r2SCAN meta-GGA predicts that Y$_{2}$ScInN$_{4}$ [P4/mmm] (biaxial ε$_{∥}$ = +1.5%, (001) plane) has an atomic volume of 13.7 Å³/atom. DFT (PBEsol) gives Na$_{3}$Ag$_{3}$As$_{2}$ [R$\bar{3}$m] a bulk modulus of 35 GPa. DFT-LDA gives Ag2ZnSnS4 [I-42m] (+1% biaxial strain in the (110) plane, other dimensions held) a strain energy per atom of 1.998 meV per atom and an average in-plane normal stress (+ tensile, − compressive) of 1.633 GPa. r2SCAN meta-GGA predicts that ordered Sn$_{0.5}$Ge$_{0.5}$ [Imm2] (shear strain of +1.12% between the [010] and [100] directions) has a mean nearest-neighbour distance of 2.570 Å, a shortest Ge–neighbor distance in the first coordination shell of 2.489 Å and a largest Ge–ligand distance in the first coordination shell of 2.680 Å. HSE06 hybrid DFT gives VRuCo$_{2}$ [P4/mmm] an average DOS within approximately ±0.2 eV of the Fermi level of 0.579 states/eV per atom, a mean carrier speed at the Fermi energy of 4.773 10⁵ m/s, a G$_{VRH}$ of 161.2 GPa, a VRH Young's modulus of 408.7 GPa, a stiffness matrix element C11 of 425.3 GPa and a stiffness matrix element C12 of 266.7 GPa. r2SCAN meta-GGA predicts that Ti$_{4}$TaAg$_{3}$Al$_{2}$ [P4mm] (constrained to the Ti$_{4}$TaRu$_{3}$Al$_{2}$ lattice) has an average DOS within approximately ±0.2 eV of the Fermi level of 0.779 states/eV per atom, a spin polarisation in the vicinity of the Fermi level of -0.49 % and a largest local magnetic moment (spin contribution) of 0.811 Bohr magnetons. DFT (PBEsol) gives TaV$_{5}$N$_{3}$ [Cm] a bulk modulus of 288 GPa. DFT-LDA predicts that ordered Sc$_{0.5}$Ga$_{0.5}$N [Pmc2$_{1}$] has an E$_{form}$ of -1.52 eV atom⁻¹. PET-MAD-S 1.6 (machine-learned potential) predicts that Ga$_{3}$Al$_{3}$P$_{4}$Sb$_{2}$ [Pmm2] has a Debye temperature (elastic) of 369.4 K. HSE12s+SOC gives BaIr$_{2}$Cu [R3m] (biaxial ε$_{∥}$ = -2.4%, (0001) plane) an average DOS within approximately ±0.2 eV of the Fermi level of 0.742 states/eV per atom, a mean carrier speed at the Fermi energy of 3.331 10⁵ m/s, a strain energy per atom of 27.94 meV per atom and an average in-plane normal stress (+ tensile, − compressive) of -8.503 GPa. DFT (PBEsol) gives La$_{2}$Rh [R$\bar{3}$m] (biaxial ε$_{∥}$ = -2.4%, (0001) plane) an atomic volume of 30.0 Å³/atom. DFT-LDA gives MgHg$_{6}$Se$_{6}$Te [R3m] an E$_{form}$ of -0.29 eV atom⁻¹. DFT-LDA gives CaOBr [C2/m] an atomic volume of 20.1 Å³/atom. SCAN+rVV10 gives In$_{2}$P$_{2}$S$_{2}$Te$_{5}$Se [P1] a hole effective mass (harmonic mean over directions) of 0.646 m0. PET-OMat-S (machine-learned potential) gives Ba2Ca2AgAu3Bi4 [Cm] a transverse acoustic velocity v$_{T}$ in polycrystalline form of 1.501 km/s and a Debye temperature (elastic) of 159.8 K. r2SCAN meta-GGA gives ordered Ta$_{0.25}$Nb$_{0.75}$As [C2] a transverse acoustic velocity v$_{T}$ in polycrystalline form of 3.301 km/s and a Debye temperature (elastic) of 420.8 K. DFT (PBEsol) gives YAg$_{2}$Si$_{2}$ [I4/mmm] an electrical resistivity at 300 K of 11.0 μΩ·cm. Measurements on YCo3B2 (P6/mmm) find a = 5.042 Å (298 K). r2SCAN meta-GGA predicts that YCo$_{3}$B$_{2}$ [P6/mmm] has a cell parameter a of 5.000 Å, a lattice parameter c of 2.956 Å, a D$_{calc}$ of 7.455 g cm⁻³, a mean nearest-neighbour distance of 2.203 Å, a shortest Co–neighbor distance in the first coordination shell of 2.066 Å and a largest Co–ligand distance in the first coordination shell of 2.066 Å. GAM gives ordered Rb$_{2}$S$_{0.5}$Se$_{0.5}$ [P4/mmm] (biaxial ε$_{∥}$ = +1%, (001) plane) (remark: without LO-TO splitting) a highest phonon wavenumber at q = 0 (without LO–TO splitting) of 145 cm⁻¹. optPBE-vdW gives AlSCl [P3m1] an atomic volume of 24.0 Å³/atom. r2SCAN+D3(BJ) gives BaSr$_{4}$N$_{2}$Te$_{2}$ [C2/m] (remark: without LO-TO splitting) a highest phonon wavenumber at q = 0 (without LO–TO splitting) of 451 cm⁻¹. HSE06 hybrid DFT gives B2 PdIn (biaxial ε$_{∥}$ = +1%, (111) plane) (remark: without LO-TO splitting) a highest phonon wavenumber at q = 0 (without LO–TO splitting) of 144 cm⁻¹. r2SCAN meta-GGA predicts that ordered CdS$_{0.2}$Te$_{0.8}$ [Imm2] has a D$_{calc}$ of 5.554 g cm⁻³, a mean nearest-neighbour distance of 2.722 Å, a cell parameter a of 4.542 Å, a lattice constant b of 22.77 Å, a lattice parameter c of 6.388 Å and an avg. NN distance at the Cd site (4 neighbors) of 2.783 Å. SevenNet-l3i5 (machine-learned potential) predicts that In$_{4}$GaP$_{4}$Sb [R3m] has a stiffness matrix element C44 of 23.61 GPa, a Poisson's ratio (Voigt–Reuss–Hill average) of 0.284, a Vickers hardness (empirical model) of 4.199 GPa, a polycrystalline longitudinal elastic wave velocity v$_{l}$ of 4.413 km/s, a transverse acoustic velocity v$_{T}$ in polycrystalline form of 2.422 km/s and a Debye temperature (elastic) of 267.5 K. In experiments on Cu3N (cubic anti-ReO3, Pm-3m), the highest zone-centre phonon is 629.1 cm⁻¹ (film, FTIR reflectivity and transmissivity). r2SCAN meta-GGA predicts that Cu3N [P6322] (remark: without LO-TO splitting) has a highest phonon wavenumber at q = 0 (without LO–TO splitting) of 514 cm⁻¹. HSE06 hybrid DFT predicts that ZnTl2SnP4 [I-42m] has a Γ-point frequency of the computational cell's topmost phonon branch of 338.1 cm⁻¹. DFT (PBEsol) gives SnGe$_{2}$O$_{6}$ [Ima2] a min. optical phonon freq. at Γ (imag. as negative) of -88.75 cm⁻¹, a relative permittivity ε$_{r}$ (electronic contribution, averaged over directions) of 3.502 and a directionally averaged long-wavelength refractive index of 1.871. In experiments on unstrained RuGe (FeSi type, P213), a = 4.846 Å (x-ray diffraction). r2SCAN meta-GGA gives B20 RuGe [P2$_{1}$3] ([111] axis strained uniaxially by +2%) a cell parameter a of 4.875 Å, a D$_{calc}$ of 9.963 g cm⁻³, a mean nearest-neighbour distance of 2.454 Å, a shortest Ru–neighbor distance in the first coordination shell of 2.448 Å, a largest Ru–ligand distance in the first coordination shell of 3.025 Å and a mean strain normal to the load axis of -0.451 %. PET-OMat-S (machine-learned potential) predicts that Ga$_{3}$B$_{4}$As$_{7}$ [R3m] has an atomic volume of 17.9 Å³/atom. N12-SX predicts that Zn2Ge2P3Bi [C2] has a theoretical bandgap energy of 1.37 eV. HSE06 hybrid DFT gives Rb$_{2}$PdF$_{3}$Br [Amm2] a theoretical smallest valence-to-conduction band gap at the same k-point of 2.988 eV. HSE06 hybrid DFT gives CsK$_{3}$BeBi$_{2}$ [R3m] a Γ-point frequency of the computational cell's topmost phonon branch of 655.0 cm⁻¹ and a Cs$_{4}$BeBi$_{2}$–K$_{4}$BeBi$_{2}$ mixing energy (R$\bar{3}$m endmembers as reference) of 11.17 meV per atom.